Computed values

Within hybrid DFT (HSE06), tetragonal KAlTe2 in #140 is found to have a calculated smallest direct band-gap energy Eg,dir of 2.57 eV.
Pd3Pb2S2 in R-3m was studied in r2SCAN+rVV10, where its current spin polarisation (positive for majority spin) equals 0.00 %, its RMS Fermi velocity vF,rms equals 3.04 10⁵ m/s, its min. plasma freq. over all directions equals 1.73 eV, its resistivity–mean free path product equals 55.6 10⁻¹⁶ Ω m², its ρλ figure of merit along the optimum axis equals 49.6 10⁻¹⁶ Ω m² and its resistivity × electron MFP, worst axis equals 59.2 10⁻¹⁶ Ω m².
orthorhombic Cu2MgSiSe4 in #31 was studied in r2SCANh, where its calculated smallest direct band-gap energy Eg,dir equals 2.06 eV, its density ρ equals 4.68 g cm⁻³ and its ΔE vs. competing phases equals -8 meV/atom. Experimentally, it has a density of 4.676 g/cm³ (orthorhombic, single crystal, calculated from X-ray cell).
Within DFT (r2SCAN), orthorhombic MgAg2Au3 in #65 is found to have a volume of 17 Å³/atom.
cubic perovskite NaMoO3 was studied in DFT (r2SCAN), where its ΔR between polarizations at 633 nm equals 0 points, its avg. imaginary dielectric constant from band-to-band transitions (800–2500 nm) equals 0.7, its average 700–1350 nm optical absorption per particle volume for a small spherical nanoparticle in water equals 18.1 μm² per μm³ and its average 400–700 nm optical absorption per particle volume for a small spherical nanoparticle in water equals 32.2 μm² per μm³.
rhombohedral Y2CH (0001) in #166 was studied in DFT (r2SCAN), where its γ_surf equals 0.6 J/m2.
Fe2B2O5 in P-1 was studied in PBEsol+DMFT at 600 K with no U on the anions, where its threshold energy hν for an absorption coefficient of 5 per μm (insulator, DMFT) equals 4.7 eV, its α(633 nm) from DMFT equals 0.0 per μm, its DMFT-calculated reflectivity R at λ = 633 nm equals 8 %, its paramagnetic-phase gap from DMFT optics equals 2.5 eV and its solar absorptance αs of a 200 nm thick film (DMFT) equals 0.4 %. As measured, it has a band gap of 3.6 eV (absorption edge from diffuse reflectance).
Al3SnO6 in R-3 was studied in DFT (r2SCAN), where its formation energy equals -2.5 eV atom⁻¹.
orthorhombic CuCdGaS3 (310) in #20 was studied in r2SCAN+rVV10, where its γ_surf equals 0.7 J/m2.
Within r2SCAN+rVV10, rhombohedral Dy4Se3 in #166 is found to have a volume of 25 Å³/atom.
Within PBEsol, with the gap widened to HSE06's, cubic InAl3P4 in #215 (carriers: holes) is found to have an electronic dielectric constant with a scissor shift to the HSE06 band gap of 7.9 and a static dielectric constant ε0 with a scissor correction to the HSE06 gap of 10.2.
The (0001) surface of Ca2ZnGe3 in P63/mmc was studied in DFT (r2SCAN), where its γ_surf equals 1.1 J/m2.
orthorhombic Sr3Ag11 in #71 was studied in DFT (r2SCAN), where its RMS Fermi velocity vF,rms equals 8.14 10⁵ m/s, its plasma frequency along the a axis equals 5.22 eV, its plasma frequency ωp along b equals 4.59 eV and its plasma energy along the c direction equals 4.68 eV.
orthorhombic FeB in #63 was studied in DFT (r2SCAN), where its largest atom-resolved magnetic moment equals 1.99 μB, its saturation magnetisation μ_0M_s equals 1.39 T, its Fermi-level spin polarization magnitude equals 48 % and its ferromagnetic stabilization energy relative to the lowest competing magnetic order equals 40 meV per magnetic atom. Experimentally, FeB (FeB type, Pnma) has a saturation moment per atom of 0.56 μB (bulk magnetic measurements). Experimentally, FeB (Pnma) has an ordered moment of 1.1 μB (for Fe, 4 K, magnetisation).
alpha-SrSiO3 in C2/c was studied in r2SCAN+rVV10, where its shear modulus G equals 45 GPa and its Young's modulus of elasticity equals 115 GPa.
Within r2SCAN+rVV10, orthorhombic BaCuSn2 in #63 is found to have a net magnetic moment μ of 0.0 μ_B/atom.
RaSb2O6 in Cmcm was studied in hybrid DFT (HSE06), where its calculated smallest direct band-gap energy Eg,dir equals 3.15 eV and its calculated electronic band gap Eg with SOC included equals 3.16 eV.
orthorhombic PbS in #62 was studied in HSE06, on the structure from r2SCAN+rVV10, where its ion-clamped dielectric constant from the HSE06 hybrid functional equals 11.02. Measurements on PbS (NaCl type, Fm-3m) find an electronic permittivity of 18.4 (77 K).
Within r2SCANh, chalcopyrite CdSiAs2 in #122 is found to have a high-frequency dielectric constant ε∞ of 10.51, a min. optical phonon freq. (Γ point) of 53 cm^-1 and a highest phonon frequency at Γ with the non-analytical term correction of 409 cm^-1. Measurements on CdSiAs2 (I-42d) find an electronic permittivity of 11.6 (in the basal plane).
Within DFT (r2SCAN), orthorhombic NiPd2Te2 in #72 is found to have an intrinsic coherence length ξ0 from r²SCAN of 3015 nm, a clean-limit London penetration depth (r2SCAN) of 64 nm, a λep⟨(ħω)²⟩ of 64 meV² and a logarithmic average phonon frequency ω_log in r2SCAN of 9.8 meV.
Within DD-RSH-CAM with spin-orbit coupling, orthorhombic perovskite LaGaO3 is found to have a calculated excess of the smallest direct bandgap over the fundamental bandgap at the DD-RSH-CAM level of 0.06 eV.
rhombohedral Ba3Mn2RuO9 in #160 was studied in r2SCAN+U, where its formation energy equals -2.4 eV atom⁻¹.
Sc5GeTe4 in I4/m was studied in r2SCAN, intrinsic part, bands filled at 300 K, where its r2SCAN spin Hall conductivity with spin polarization parallel to the spin current equals 28 ħ/e S/cm and its intrinsic spin Hall conductivity calculated with r²SCAN equals -33 ħ/e S/cm.
rhombohedral Na2Au3Ge in #166 was studied in the bands' velocities (r2SCAN, with PBEsol's spin-orbit correction), where its plasma frequency (r2SCAN, with any SOC correction) equals 5.74 eV.